First-principles data

Crystal & Symmetry & System & measured & Method & Remark & top zone-centre optical mode [cm-1] \\
\hline
PtAuIn$_{2}$Ge$_{2}$ & R$\bar{3}$m, No. 166 & - & - & SevenNet-l3i5 (machine-learned potential) & without LO-TO splitting & 142 \\
Mn4CoNi5 & P4/mmm & - & - & PET-OMat-S (machine-learned potential) & doubtful: it relaxed to a cell whose proportions differ from the given one's by over 8%; without LO-TO splitting & 257 \\
AuRuC2O6 & R-3 & - & - & MACE-MPA-0 (machine-learned potential) & doubtful: it relaxed to a cell whose proportions differ from the given one's by over 8%; without LO-TO splitting & 1174 \\
WSSe & P$\bar{3}$m1, No. 164 & -1.2% uniaxial strain along [1-100] & WSSe (P3m1): highest zone-centre phonon = 422 cm⁻¹ (film, 1 layer, 10 K, Raman) & PET-MAD-S 1.6+D3(BJ) (machine-learned potential) & without LO-TO splitting & 419 \\